At the r²SCAN level, Co3P (I-4) shows a cell volume per atom of 10.6 Å^3/atom. According to r²SCAN, Co₃Mo₂P₃W (Amm2, orthorhombic) has a calculated band gap of 0.00 eV. At the GGA-PBE level, CrGaB (Cmcm) shows a crystallographic density D_x of 7.00 g/cm³, a formation energy ΔE_cp relative to the most competing phases of 146 meV per atom, a crystal binding energy relative to isolated atoms of 4.54 eV/atom and a density of states at the Fermi level of 0.39 per eV per atom. In the lab, CuTaN2 (R-3m) shows a volume of 12.38 Å³/atom (293 K, diffraction). According to GGA-PBE, delafossite copper tantalum nitride (R3̄m, rhombohedral) has a cell volume per atom of 12.6 Å^3/atom. According to r²SCAN, Cu₂GeMn₂Te₄ (Fmm2, orthorhombic) has a largest altermagnetic splitting between spin-up and spin-down bands of 0.18 eV, a mean altermagnetic spin-splitting energy ⟨ΔE⟩ of 0.039 eV and an energy gain of the most stable altermagnetic configuration over the lowest non-altermagnetic one of 2.4 meV per magnetic atom. As measured, B2K3O12Ta3 (P-62m) has a band gap of 4.0 eV (tungsten bronze). At the DD-r2SCANH with spin-orbit coupling level, B₂K₃O₁₂Ta₃ (P6̄2m, hexagonal) shows a calculated band gap of 5.36 eV. According to HSE, B₂C₂Ca (I4/mcm, tetragonal) has a cell volume per atom of 10.6 Å^3/atom. According to r²SCAN, HgIn(CO3)2 (R-3) has a total magnetic moment per atom of 0.00 μB/atom. At the r2SCAN+rVV10 level, Cl₆TiZr₂ (Cm, monoclinic) (remark: the magnetic order is undecided) shows a site magnetic moment (max.) of 0.49 μ_B, a magnetization of 0.00 T and a min(E_non-FM) − E_FM of 0.0 meV per magnetic atom. At the r²SCAN level, HgPd₄Te₃ (Imm2, orthorhombic) shows a cell volume per atom of 21.2 Å^3/atom. At the r²SCAN level, Mg₂PtSi (P6₃/mmc, hexagonal) shows a crystallographic density D_x of 6.58 g/cm³, a formation energy ΔE_cp relative to the most competing phases of 196 meV per atom, a crystal binding energy relative to isolated atoms of 3.91 eV/atom and a density of states at the Fermi level of 0.30 per eV per atom. According to HSE, BaCl₄STl₄ (I4/m, tetragonal) has a calculated band gap of 3.31 eV. At the GGA-PBE level, CoRh₂Te₄ (C2/m, monoclinic) shows a cell volume per atom of 21.7 Å^3/atom. At the r²SCAN level, Rb5TlO4 (P-1) shows a crystallographic density D_x of 5.16 g/cm³ and a crystal binding energy relative to isolated atoms of 2.91 eV/atom. According to HSE, KLiS2O7 (C2) has a calculated direct band gap of 7.69 eV. Experiment gives Ni(OH)2 (P-3m1) a volume of 7.80 Å³/atom (293 K, diffraction). According to r²SCAN, Ni(OH)₂ (nickel hydroxide) (Pmn2₁, orthorhombic) has a cell volume per atom of 7.4 Å^3/atom. At the r2SCAN+U level, F₈Sr₂U (I4/mmm, tetragonal) (remark: the magnetic order is undecided) shows a site magnetic moment (max.) of 1.72 μ_B, a magnetization of 0.12 T and a min(E_non-FM) − E_FM of 0.0 meV per magnetic atom. At the GGA-PBE level, As₃Cs₃Na₂Ti (C2/m, monoclinic) shows a cell volume per atom of 34.0 Å^3/atom. According to r2SCAN+rVV10 with independent particles and HSE06's gap, at 589 nm, Br₇KPd₃ (R3, rhombohedral) (gap: HSE06, wavelength: 589, thickness: 500) has a n at 589 nm (for ħω < direct E_g) of 3.30 and a birefringence at 589 nm (if below the direct band gap) of 0.529. At the GGA-PBE level, ThNi (Pnma) shows a total magnetic moment per atom of 0.00 μB/atom. According to r2SCAN+rVV10, Lu₂OSe₂ (Pnma, orthorhombic) has a crystallographic density D_x of 8.52 g/cm³, a formation energy ΔE_cp relative to the most competing phases of 25 meV per atom and a crystal binding energy relative to isolated atoms of 6.21 eV/atom. At the r²SCAN level, Cu3Ru7O20 (Cmmm) shows a total magnetic moment per atom of 0.01 μB/atom. According to r²SCAN, LuAlF6 (Fm-3m) has a formation energy of -4.10 eV/atom. Experiment gives BaZrS3 (Pnma) a band gap of 1.96 eV (orthorhombic perovskite, single crystal, 80 K, photoluminescence). According to r²SCAN, perovskite BaZrS3 (Pnma) has a calculated direct band gap of 1.36 eV. According to HSE, Ga₂PbTe₄ (I422, tetragonal) has a calculated direct band gap of 1.58 eV. According to r²SCAN, LiMgNaSn (F4̄3m, cubic) has a crystallographic density D_x of 3.34 g/cm³, a formation energy ΔE_cp relative to the most competing phases of 11 meV per atom and a crystal binding energy relative to isolated atoms of 2.24 eV/atom. According to r²SCAN, GeH₃Th₂ (P3̄m1, trigonal) has a formation energy of -0.63 eV/atom. In experiments on N3NaSi2 (Cmc21), the volume is 10.59 Å³/atom (293 K, diffraction). At the r²SCAN level, N₃NaSi₂ (Cmc2₁, orthorhombic) shows a cell volume per atom of 10.5 Å^3/atom. At the DD-r2SCANH with spin-orbit coupling level, TlTcO₄ (thallium pertechnetate) (I4₁/amd, tetragonal) shows a calculated band gap of 4.37 eV. At the HSE level, C₂FeO₆Rb (R3̄m, rhombohedral) shows a site magnetic moment (max.) of 4.09 μ_B, a magnetization of 0.00 T and a min(E_non-FM) − E_FM of -28 meV per magnetic atom. According to r2SCAN+U fit to orders, F₆FeIr (R3̄, rhombohedral) has a spin-wave bandwidth (total-energy mapping method) of 2 meV, a Curie-Weiss temperature from energy mapping of 10 K and a spin wave stiffness coefficient from exchange constants fitted to spin configurations of 6 meV Å². At the GGA-PBE level, AlCrLi₂S₄ (P2/m, monoclinic) shows a site magnetic moment (max.) of 2.61 μ_B, a magnetization of 0.00 T and a min(E_non-FM) − E_FM of -23.4 meV per magnetic atom.